Calculated properties

compound  space group  system  experiment  method  remark  result
alpha-aluminum  -  +2% biaxial strain in the (001) plane  unstrained Al (Fm-3m): band gap = 0 eV (a metal, no gap)  DFT (r2SCAN)  -  theoretical band gap 0.00 eV
RuCoNi2Ge4  Pm  -  -  DFT (r2SCAN)  -  theoretical band gap 0.00 eV
wurtzite GaN  P63mc  -  C33 = 390 GPa (wurtzite, 298 K), C44 = 105 GPa (wurtzite), Poisson's ratio = 0.23 (wurtzite), microindentation hardness = 10.2 GPa (wurtzite), longitudinal speed of sound = 8 km/s (wurtzite), transverse speed of sound = 4.44 km/s (from the single-crystal elastic constants)  DFT (PBEsol)  -  elastic constant C33 383.4 GPa; elastic constant C44 92.10 GPa; Poisson's ratio (Hill average) 0.259; Vickers hardness (empirical estimate) 16.34 GPa; longitudinal speed of sound in a polycrystal 7.372 km/s; transverse speed of sound in a polycrystal 4.205 km/s
Na5LiS6  Amm2  +1.6% biaxial strain in the (010) plane  -  DFT (PBEsol)  -  theoretical smallest direct gap 1.510 eV
Sr2ZrTiO6  Fm-3m  -  -  DFT (PBEsol)  without LO-TO splitting  highest zone-center phonon frequency 844 cm⁻¹
Mn2P  P-62m  no spin  Mn2P (P-62m): band gap = 0 eV (a metal, no gap)  DFT (PBEsol)  -  theoretical band gap 0.00 eV
Ti2S3Se  P3m1  -2.4% biaxial strain in the (0001) plane  -  PBE+D3(BJ)  -  volume 18.5 Å³ per atom
VMo2N3  R32  -  -  DFT (PBEsol)  doubtful: it includes the strain energy of another functional's geometry  formation energy -0.81 eV per atom
In2AlAs2Sb  Imm2  +2.4% uniaxial strain along [001]  -  hybrid DFT (HSE06)  -  theoretical smallest direct gap 0.563 eV
Sn2CTe2  I4/mmm  -  -  DFT (PBE)  doubtful: it includes the strain energy of another functional's geometry  formation energy 0.63 eV per atom
beta-Si3N4  P63/m  -  Si3N4 (amorphous): electron mass = 0.5 m_e (film, approximate value)  WC  -  mean electron effective mass 0.50 electron masses
rock-salt rubidium chloride  Fm-3m  -  band gap = 8.5 eV (rock salt, mostly low-temperature values)  hybrid DFT (HSE06)  -  theoretical band gap 6.27 eV